Computed values

compound, space group, system, method, result, experimental value
RbHS (rubidium bisulfide), I4mm, lattice parameters set to CsHS values, DFT-r2SCAN, computed lowest direct bandgap 3.144 eV, -
InGaNAs, Pmc21, -, DFT-HSE06, computed lowest direct bandgap 0.405 eV, -
Cu2InGaO4, Pnnm, -, DFT-r2SCAN, computed lowest direct bandgap 0.975 eV, -
NaBiTi2O6 (BNT), P4mm, -, PBE0, computed lowest direct bandgap 5.068 eV, "Bi0.5Na0.5TiO3 (rhombohedral perovskite, R3c): band gap = 3.07 eV (powder, UV-vis absorption)"
8H-zinc monosulfide, -, "(10-10) plane strained biaxially by -3.6%, remaining dimensions unchanged", HISS, computed lowest direct bandgap 4.249 eV; total energy per atom referenced to zero strain 32.61 meV atom⁻¹; average in-plane stress (tensile positive) -7.965 GPa, "unstrained ZnS (8H, P63mc): band gap = 3.83 eV"
Sn5S2Se2Te, R3m, +1.2% (10-10) biaxial strain, GW (G₀W₀@r2SCAN), computed lowest direct bandgap 0.250 eV, -
Cd3HgTe4, R3m, at 1 GPa, HSE12, computed lowest direct bandgap 1.260 eV, "Cd0.75Hg0.25Te (alloy, F-43m): optical gap = 1.15 eV (film, electrodeposited as x = 0.72, annealed at 300 C with Hg loss, optical absorption)"
Cd3ZnO4, Cmmm, -, PBE0-1/3, computed lowest direct bandgap 2.290 eV, "Cd3ZnO4 (alloy, Fm-3m): optical gap = 2.8 eV"
Ga2Al2As3Sb, Cmm2, [010] axis strained uniaxially by +3%, DFT-r2SCAN, computed lowest direct bandgap 0.673 eV, -
Cd3PbS3Te, P3m1, -, HISS, computed lowest direct bandgap 1.541 eV; m_h* (harmonic average over directions) 0.378 m₀, -
monoclinic hafnium(IV) oxide, P2_1/c, -, WC, computed lowest direct bandgap 4.092 eV, "smallest direct gap = 5.61 eV (monoclinic, powder, 300 K, diffuse reflectance)"
SrY2F8, C2/m, [001] axis strained uniaxially by -0.5%, HISS, computed lowest direct bandgap 10.62 eV, -
Hf2N2O, I4/mmm, -, DFT-HSE06, computed lowest direct bandgap 3.370 eV, -
2H-cadmium diiodide, -, -, HSEsol, computed lowest direct bandgap 3.458 eV, "CdI2 (P63mc): smallest direct gap = 3.8 eV (at an unstated temperature, by optical reflectivity, on a single crystal)"
Hg3MgS4, P-43m, -, DFT-PBEsol, computed lowest direct bandgap 0.366 eV, -
KNa2PO4, I-42m, on the lattice of KNa2AsO4, DFT-PBEsol, computed lowest direct bandgap 4.086 eV, -
Tl2H2I3Br, Fmm2, "(001) plane strained biaxially by +1%, remaining dimensions unchanged", DFT-r2SCAN, computed lowest direct bandgap 2.424 eV, -
PbHg3TeSe3, Cm, lattice parameters set to CdHg3TeSe3 values, DFT-HSE06, computed lowest direct bandgap 1.515 eV, -
SiZr2TiO8, Cmm2, -, GW (G₀W₀@HSE06), computed lowest direct bandgap 4.406 eV, -
GeSbSe3, R-3, -, HSE06+D3(BJ), computed lowest direct bandgap 0.390 eV, -
Al4N3P, Pm, +3% (001) biaxial strain, DFT-HSE06, computed lowest direct bandgap 1.512 eV; total energy per atom referenced to zero strain 20.78 meV atom⁻¹; average in-plane stress (tensile positive) 8.672 GPa, -
Ag2ZrCl6, R-3, +2% (0001) biaxial strain, M08-SO, computed lowest direct bandgap 7.170 eV, -
double perovskite strontium aluminum tantalate, Fm-3m, [001] axis strained uniaxially by +2.4%, WC, computed lowest direct bandgap 3.571 eV, -
Sr2STe, P4/mmm, lattice parameters set to Ba2STe values, DFT-HSE06, computed lowest direct bandgap 3.075 eV, -
RbH (rubidium hydride), P6_3/mmc, -, AM05, computed lowest direct bandgap 2.733 eV, "RbH (Fm-3m): optical gap = 4.91 eV (at an unstated temperature, by optical transmission)"
NaGaSTe, Cc, lattice parameters set to AgGaSTe values, RS-DDH, computed lowest direct bandgap 2.922 eV, -
ZnGa2SiO6, P-3m1, -, HISS, computed lowest direct bandgap 3.549 eV, -
K2ThBr6, P-31m, "+2% uniaxial strain along [11-20], other dimensions held", HSE06+D3(BJ), computed lowest direct bandgap 5.559 eV; total energy per atom referenced to zero strain 0.987 meV atom⁻¹; tension-positive uniaxial stress 0.422 GPa, -
MgCd3Te4, R3m, -, DD-RSH-CAM, computed lowest direct bandgap 2.162 eV, -
zinc-blende ZnTe, -, -, evGW0@r2SCAN, computed lowest direct bandgap 2.548 eV, "band gap = 2.25 eV (cubic, 300 K)"
Zn2TiO4 (dizinc titanate), Fd-3m, -, vdW-DF3-opt2, computed lowest direct bandgap 3.418 eV, "optical gap = 3.44 eV (cubic inverse spinel, direct Tauc plot, phase assigned within multiphase powder, diffuse reflectance Tauc plot)"
In3AlP2As2, Amm2, -, DD-r2SCANH, computed lowest direct bandgap 1.492 eV, -